With DFT-PBEsol, we obtain for hexagonal close-packed lutetium (at 2 GPa) a lowest zone-centre optic mode frequency (negative when imaginary) of 75.11 1/cm, an ab-plane electron-phonon resistivity at room temperature of 51.25 μΩ-cm, a ρ_c (phonon-limited, 300 K) of 23.88 μΩ-cm, an e-ph coupling constant of 0.600 and an electronic mean free path at room temperature of 2.696 nm. As measured, Lu (P63/mmc) at ambient pressure has a resistivity of 76.6 μΩ cm (in the basal plane, 295 K, handbook value), a resistivity of 34.7 μΩ cm (along c, 295 K, handbook value) and an electron–phonon coupling constant of 0.31.